Calculated properties

| Compound | Symmetry | System | Theory | Remark | Result | experimental value |
|---|---|---|---|---|---|---|
| monoclinic V2SrO6 | C2/m | - | GAM | - | volume 16.7 Å³/atom | V2SrO6 (Pnma): volume = 12.49 Å³/atom (diffraction) |
| tetragonal Pt4Hf | I4/m | - | MS0 | - | computed band gap 0.00 eV | - |
| tetragonal WHg3N4 | I-42m | - | PET-MAD-S 1.6 (machine-learned potential) | - | volume 16.2 Å³/atom | - |
| Bi2SSeTe | P21/m | - | LDA | doubtful: it includes the strain energy of another functional's geometry | energy of formation -0.32 eV/atom | - |
| rhombohedral ScGeSbTe4 | R3m | - | LDA | without LO-TO splitting | top optical phonon 244 cm-1 | - |
| hexagonal SnW | P6/mmm | - | HSE06 | doubtful: it includes the strain energy of another functional's geometry | energy of formation 0.40 eV/atom | - |
| tetragonal Cs2O8IBr | I-4m2 | +0.5% biaxial strain parallel to (001) | r²SCAN | - | strain normal to the (001) plane -0.322 % | - |
| BaMnGa2Ge | P4/mmm | -1.2% biaxial strain in the (100) plane | PBEsol | - | lowest optical phonon at the zone centre (negative if imaginary) 100.9 cm⁻¹ | - |
| Ba2La4SO7 | R3m | +1.5% biaxial strain in the (0001) plane | r²SCAN | - | lowest optical phonon at the zone centre (negative if imaginary) 51.94 cm⁻¹ | - |
| monoclinic CdAu2SiS3Te | Cm | - | M06 | - | computed band gap 1.52 eV | - |
| tetragonal FeNaSe2 | I-4m2 | - | LDA | not the ground state; doubtful | volume 19.5 Å³/atom | - |
| Na2AgRhCl6 | R3 | - | PET-OMat-S+D3(BJ) (machine-learned potential) | doubtful: it relaxed to a cell whose proportions differ from the given one's by over 8% | shear modulus (Hill average) 8.19 GPa; Young's modulus (Hill average) 21.95 GPa; elastic constant C11 42.11 GPa; elastic constant C12 26.20 GPa; elastic constant C13 13.21 GPa; elastic constant C33 27.09 GPa | - |
| monoclinic IrCoTa10 | C2/m | - | r2SCAN+rVV10 | - | volume 16.8 Å³/atom | - |
| hexagonal SnTi2N | P63/mmc | - | MACE-MPA-0 (machine-learned potential) | - | lowest optical phonon at the zone centre (negative if imaginary) 68.30 cm⁻¹ | - |
| monoclinic BiInO4 | P2/c | - | SOGGA11 | - | volume 13.7 Å³/atom | - |
| tetragonal PtLaGeN | P4/nmm | - | PBEsol | - | phonon-limited resistivity at 300 K 52.1 μΩ cm | - |
| Ti2NbCu | Fm-3m | on the lattice of Ti2NbPd | r2SCAN+SOC | - | density of states within about 0.2 eV of the Fermi level 0.941 states/eV per atom; mean Fermi velocity 2.666 10⁵ m/s | - |
| tetragonal BeH2 | I-42d | uniaxially strained by -3.6% along [100] | PET-OMAD-S+D3(BJ) (machine-learned potential) | - | volume 6.9 Å³/atom | unstrained BeH2 (Ibam): volume = 8.09 Å³/atom (diffraction) |
| monoclinic AlGa3InAs2Sb3 | Cm | under an applied pressure of 3 GPa | HSE06 | - | computed band gap 1.10 eV | - |
| tetragonal In4ScLu3 | I4/mmm | - | PET-MAD-S 1.6 (machine-learned potential) | - | shear modulus (Hill average) 34.03 GPa; Young's modulus (Hill average) 84.92 GPa; highest zone-centre vibration of the computed cell 181.6 cm⁻¹; energy of mixing from ScIn and LuIn in the P4/mmm structure 8.904 meV/atom; Poisson's ratio (Hill average) 0.248; longitudinal speed of sound in a polycrystal 3.384 km/s | - |
| tetragonal AuCs3Br2 | I4/mmm | - | PET-MAD-S 1.6+D3(BJ) (machine-learned potential) | - | elastic constant C44 2.87 GPa; Poisson's ratio (Hill average) 0.281; longitudinal speed of sound in a polycrystal 2.088 km/s; transverse speed of sound in a polycrystal 1.153 km/s; elastic Debye temperature 106.2 K | - |
| hexagonal Zn3Pt2Ba | P6/mmm | - | r2SCAN+D3(BJ) | - | energy of formation -0.58 eV/atom | - |
| Mg2ZnS2Te | Cmc21 | - | r²SCAN | - | volume 24.7 Å³/atom | - |
| Pb4CdTeSe4 | I4/m | - | r²SCAN | - | energy of formation -0.62 eV/atom | - |
| orthorhombic Al3GaScAs5 | Imm2 | - | PBEsol | - | volume 23.8 Å³/atom | - |
| Sc2TiB6 | P6/mmm | - | PBEsol | - | density of states within about 0.2 eV of the Fermi level 0.269 states/eV per atom; shear modulus (Hill average) 226.4 GPa; Young's modulus (Hill average) 505.5 GPa; elastic constant C11 568.0 GPa; elastic constant C12 51.00 GPa; elastic constant C13 86.31 GPa | - |
| orthorhombic AlAgRuMo5 | Pmm2 | - | rev-vdW-DF2 | - | computed band gap 0.00 eV | - |
| fluorite-type Al2Pt | Fm-3m | +3.38% shear deformation between [001] and [110] | r2SCAN+rVV10 | - | density of states within about 0.2 eV of the Fermi level 0.377 states/eV per atom; mean Fermi velocity 10.26 10⁵ m/s; energy relative to the unstrained cell 3.039 meV/atom; shear stress 1.610 GPa | - |
| rhombohedral Zn5CdSe6 | R3m | - | DD-RSH-CAM | - | computed band gap 2.41 eV | Zn5CdSe6 (alloy, F-43m): band gap = 2.43 eV (295 K, free-exciton photoluminescence) |
| IrRhP2S2 | P21 | - | PBEsol | - | shear modulus (Hill average) 124.3 GPa; Young's modulus (Hill average) 308.7 GPa; highest zone-centre vibration of the computed cell 464.0 cm⁻¹; energy of mixing from IrPS and RhPS in the P213 structure -0.406 meV/atom; Poisson's ratio (Hill average) 0.241; longitudinal speed of sound in a polycrystal 6.810 km/s | - |
| ZrPt2Ni | P4/mmm | - | SevenNet-l3i5 (machine-learned potential) | - | energy of formation -0.85 eV/atom | - |
| trigonal Ti2CN4 | P-3m1 | cell parameters taken from Hf2CN4 | r²SCAN | - | mean distance to the nearest neighbour 1.696 Å; mean distance from the Ti site to its 4 nearest neighbours 2.058 Å | - |